First-principles data

HSE06 hybrid DFT predicts that Cu4TiTe4 (I-42m) (+1.5% uniaxial strain along [110], other dimensions held) has a calculated minimum direct band gap of 1.842 eV.
DFT (PBEsol) predicts that Sr6SSe3Te2 (C2/m) has a calculated minimum direct band gap of 1.828 eV.
DSH gives InAl3P2As2 (Cm) a calculated minimum direct band gap of 2.760 eV.
DFT (PBEsol) gives wurtzite GaP (P63mc) (+3.6% biaxial strain in the (10-10) plane) a calculated minimum direct band gap of 1.068 eV. Measurements on GaP (P63mc) find a band gap of 2.19 eV (nanostructure, film, 10 K, photoluminescence excitation).